Measurements on Zr3GeO8 (I-42m) at ambient pressure find a volume of 10.91 Å³/atom (diffraction).
Q: What does rigid-ion Morse (force field) give for tetragonal Zr₃GeO₈ (I4̄2m) (at 3 GPa)?
A: The mean atomic volume is 10.9 A^3/atom.

Task: estimate the BEEF-vdW result for tetragonal VHf₂Ge₂ (P4/mbm).
Answer: mean atomic volume 17.4 A^3/atom

Q: What does GW (G₀W₀@r2SCAN) give for monoclinic RuO₄ (C2/c) (at 1 GPa)?
A: The calculated Eg (direct) is 5.357 eV.

When SnSe (Pnma) is measured, the bulk modulus is 31 GPa (isothermal).
Task: estimate the rev-vdW-DF2 result for alpha-SnSe.
Answer: bulk modulus B 30 GPa

Q: What does GGA-PBEsol give for cubic CmPd₃ (Pm3̄m)?
A: The magnetization M is 0.00 μB per atom.

Task: estimate the rVV10 result for trigonal Sn₃NbSSe₇ (P3m1).
Answer: electronic DOS in a window of about ±0.4 eV centered on the Fermi energy 0.278 states/eV per atom, Hill shear modulus 19.58 GPa, isotropic Young's modulus in the Voigt–Reuss–Hill (VRH) scheme 49.82 GPa, single-crystal elastic constant C11 102.5 GPa, single-crystal elastic constant C12 29.89 GPa and single-crystal elastic constant C13 17.03 GPa

Q: What does rVV10 give for tetragonal NbTaSe (P4mm) (P4mm order with 54% unlike pairs)?
A: The electronic DOS in a window of about ±0.4 eV centered on the Fermi energy is 0.626 states/eV per atom.

When PtTe2 (P-3m1) is measured, the volume is 24.43 Å³/atom (diffraction).
Task: estimate the HSE result for trigonal PtTe₂ (P3̄m1).
Answer: mean atomic volume 25.1 A^3/atom

Q: What does GGA-PBEsol give for tetragonal NiNa₂Cl₅ (I4mm) (remark: doubtful: it relaxed to a cell whose proportions differ from the given one's by over 8%)?
A: The magnetization M is 0.12 μB per atom.

Task: estimate the PBEsol+D3 result for orthorhombic Al₂In₂NAs₃ (Cmmm).
Answer: electronic DOS in a window of about ±0.2 eV centered on the Fermi energy 0.381 states/eV per atom

Q: What does HSE give for orthorhombic InGaPAs (Pmm2) (at 0.5 GPa)?
A: The mean atomic volume is 24.0 A^3/atom.

Task: estimate the GW (G₀W₀@PBEsol) result for monoclinic AgSeO₃ (P2₁/m).
Answer: calculated Eg (direct) 1.698 eV

Q: What does GGA-PBEsol give for rhombohedral CuPt₃Ge₆ (R3̄m) (+1% uniaxial strain along [0001])?
A: The mean atomic volume is 17.4 A^3/atom.

Q: What does HSE give for monoclinic Hf₃Si₃N₈ (C2)?
A: The formation energy per atom is -1.33 eV atom⁻¹.

Task: estimate the r2SCAN+rVV10 result for monoclinic TlHCl₂ (P2₁/m) (remark: doubtful: it relaxed to a cell whose proportions differ from the given one's by over 8%).
Answer: calculated band gap Eg 3.84 eV

Task: estimate the HSE result for MgBeHg4S6 (Cm).
Answer: unit-cell edge length a 6.953 Å, unit cell dimension b 12.03 Å, c-axis lattice parameter 6.591 Å, density 6.192 g/cc, average nearest-neighbor distance 2.344 Å and interaxial angle β in the conventional cell 90.11 °